First-principles data

We ran LDA on Hg2GeSe4 [Ama2] and found that its E_form is -0.13 eV atom⁻¹. When Ag4FeO3 [Cc] is calculated with PBE+U, the largest local magnetic moment (spin contribution) is 3.810 Bohr magnetons. We ran PBEsol on monoclinic LiFeS2O8 [C2/m] (at 2 GPa) and found that its largest local magnetic moment (spin contribution) is 3.785 Bohr magnetons. In the lab, LiFeS2O8 (P21/c) at ambient pressure shows an ordered moment of 4.33 μB (for Fe, 1.85 K, neutron powder diffraction). When vaterite calcium carbonate (Ama2 model) (at 2.5 GPa) is calculated with PBE, the lowest optical phonon frequency at Γ (imaginary shown as negative) is 95.17 1/cm, the average electronic part of the relative permittivity is 2.781 and the orientationally averaged refractive index in the long-wavelength limit is 1.668. In experiments on CaCO3 (R-3c) at ambient pressure, the electronic permittivity is 2.63 (in the basal plane, infrared reflectance). In experiments on CaCO3 (calcite) at ambient pressure, the refractive index is 1.658 (at 589 nm, one index of a birefringent crystal). We ran PW91 on cubic strontium bromide [Fm-3m] (on the lattice of SrCl2) and found that its Poisson's ratio (Hill) is 0.391, its polycrystalline longitudinal sound velocity is 4.111 km/s, its transverse elastic wave velocity in the polycrystal is 1.737 km/s and its Debye temperature from elastic wave velocities is 190.0 K. When monoclinic ordered GaP0.75As0.25 [Cm] (+3% uniaxial strain along [010]) is calculated with PBE, the cell parameter a is 13.01 Å, the cell length b is 4.054 Å, the c lattice constant is 6.754 Å, the mass density is 4.237 g cm⁻³, the average nearest-neighbor distance is 2.395 Å and the shortest P–X distance (X in the first shell) is 2.374 Å. We ran EAM (force field) on cubic Laves phase Au2Pb (-2% biaxial strain in the (001) plane) (remark: without LO-TO splitting) and found that its top zone-centre optical mode is 133 1/cm. When an isolated sheet of chromium(III) bromide (+0.5% biaxial strain in its plane) is calculated with optB86b-vdW, the EA is 4.85 eV. When tetragonal Cu3In4 [I4/mmm] (+3% biaxial strain in the (100) plane) is calculated with PBEsol, the near-Fermi-level density of states (DOS, window half-width ≈ 0.2 eV) is 0.377 states/eV per atom, the energy relative to the unstrained structure is 8.085 meV per atom and the average in-plane stress (σxx + σyy)/2 (tensile > 0) is 2.315 GPa. When AuSn8Sb [C222] is calculated with PBEsol, the cell parameter a is 6.435 Å, the cell length b is 12.00 Å, the c lattice constant is 6.907 Å, the mass density is 7.900 g cm⁻³ and the average nearest-neighbor distance is 2.903 Å. We ran MEAM (force field) on monoclinic Si5C3 [Pm] (-1% uniaxial strain along [100]) and found that its volume per atom is 12.5 Å³ per atom. When tetragonal PbZnGeSe4 [I-4] is calculated with PBEsol, the harmonic average of the effective mass of holes over crystal directions is 0.848 m_0. We ran MACE-MPA-0 (machine-learned potential) on trigonal Cr2WVN4 [P3m1] (remark: without LO-TO splitting) and found that its top zone-centre optical mode is 551 1/cm. We ran rev-vdW-DF2 on Pb3Si3C4Ge2 [P3m1] (-1% uniaxial strain along [1-100]) and found that its average transverse strain is 0.233 %. When trigonal SnSi5C3Ge3 [P3m1] is calculated with PET-OMat-S (machine-learned potential), the volume per atom is 15.6 Å³ per atom. When tetragonal ordered Hf0.5Ti0.5O2 [I-4m2] (+1% biaxial strain in the (001) plane) is calculated with PET-OMat-S (machine-learned potential), the energy relative to the unstrained structure is 2.260 meV per atom and the average in-plane stress (σxx + σyy)/2 (tensile > 0) is 2.812 GPa.